{"compound": "CsRbZrF6", "space_group": "P3m1", "method": "PBE0", "calculated smallest direct gap [eV]": 10.03}
{"compound": "Mn-Pt-Ga-Bi compound Mn₂Pt₂GaBi", "space_group": "R3m, rhombohedral", "system": "spin-polarized, FM", "method": "SCAN", "remark": "doubtful: it includes the strain energy of another functional's geometry", "energy of formation [eV/atom]": -0.5}
{"compound": "ScTaTi4", "space_group": "F-43m", "method": "PBE", "density [g/cm³]": 6.116, "mean distance to the nearest neighbour [Å]": 2.846, "lattice constant a [Å]": 7.682, "mean distance from the Ti site to its 6 nearest neighbours [Å]": 2.716}
{"compound": "cadmium vanadium oxide (CdV₂O₆)", "space_group": "C2/m, monoclinic", "method": "BLYP", "calculated band gap [eV]": 2.4}
{"compound": "WCrAlC", "space_group": "P63mc", "method": "r2SCAN", "energy of formation [eV/atom]": -0.1}
{"compound": "Ba2MnIr4Ge4", "space_group": "Cmcm", "method": "PBE", "net moment [μB/atom]": 0.0}
{"compound": "Hf₃GeSn₂", "space_group": "P-6m2, hexagonal", "method": "rev-vdW-DF2", "volume [Å³/atom]": 23}
{"compound": "cadmium bismuth chloride (Cd₂BiCl)", "space_group": "R3m, rhombohedral", "method": "PET-OMat-S (machine-learned potential)", "energy of formation [eV/atom]": -0.3}
{"compound": "ordered CdS₀.₇₅Te₀.₂₅", "space_group": "P3m1, trigonal", "system": "-3.6% (0001) biaxial strain, out-of-plane dimension fixed", "method": "r2SCAN", "calculated smallest direct gap [eV]": 0.194}
{"compound": "HfSnS2Se2", "space_group": "P3m1", "system": "-0.75% uniaxial strain along [11-20]", "method": "r²SCAN+D3(BJ)", "lowest optical phonon at the zone centre (negative if imaginary) [cm⁻¹]": 19.11}
{"compound": "platinum silicide (PtSi)", "space_group": "P2₁3, cubic", "method": "AM05", "density of states within about 0.2 eV of the Fermi level [states/eV per atom]": 0.219}
{"compound": "niobium platinum silicide (NbPt₂Si₃)", "space_group": "Pmc2₁, orthorhombic", "method": "PET-OMAD-S (machine-learned potential)", "remark": "without LO-TO splitting", "top optical phonon [cm-1]": 419}
{"compound": "W₂MoS₅Se", "system": "nanosheet", "method": "GFN1-xTB (tight binding)", "calculated band gap [eV]": 1.8}
{"compound": "strontium scandium copper sulfide (SrScCuS₃)", "space_group": "Cmcm, orthorhombic", "method": "BLYP", "volume [Å³/atom]": 22}
{"compound": "NiFe", "space_group": "R-3m", "method": "PW91", "net moment [μB/atom]": 1.5, "expt.": "NiFe (alloy, Fm-3m): saturation moment per atom = 1.64 μB (magnetic induction)"}
{"compound": "GeSi₂O₆", "space_group": "C2, monoclinic", "method": "HSE06", "calculated band gap [eV]": 6.3}